{"formula": "TlRuO4", "sg": "C2/c", "xc": "r²SCAN", "magnetization M [μ_B/atom]": 0.00}
{"formula": "Pd2As", "sg": "Cmc21, orthorhombic", "xc": "r²SCAN", "E_form [eV per atom]": -0.37}
{"formula": "MnLaO3", "sg": "Im-3, cubic", "xc": "r²SCAN", "E_form [eV per atom]": -2.98, "experiment": "MnLaO3 (Pnma): formation enthalpy -1425 kJ/mol (298.15 K, experimental standard enthalpy)"}
{"formula": "NbInI6", "sg": "R-3, rhombohedral", "xc": "r²SCAN+rVV10", "ρ [g/cm3]": 5.57, "ΔE vs. competing phases [meV/atom]": 96, "cohesion energy [eV per atom]": 2.79}
{"formula": "Ba2PbUO6", "sg": "Fm-3m", "xc": "HSE", "calculated smallest direct gap [eV]": 2.58}
{"formula": "Fe2ThB2", "sg": "I4/mmm, tetragonal", "xc": "r²SCAN", "ρ [g/cm3]": 9.32, "ΔE vs. competing phases [meV/atom]": 52, "cohesion energy [eV per atom]": 5.81, "DOS at the Fermi level [per eV per atom]": 0.46}
{"formula": "Na2CaSnSe4", "sg": "P2/m", "xc": "r²SCAN+rVV10", "ρ [g/cm3]": 4.37, "ΔE vs. competing phases [meV/atom]": 44, "cohesion energy [eV per atom]": 3.60}
{"formula": "CuKTe", "sg": "P63/mmc, hexagonal", "case": "gap: HSE06, wavelength: 589, thickness: 500", "xc": "HSE06 (with r²SCAN's spin-orbit coupling added)", "calculated band gap with SOC [eV]": 1.54, "calculated band gap indirectness with SOC (E_dir − Eg) [eV]": 0.00}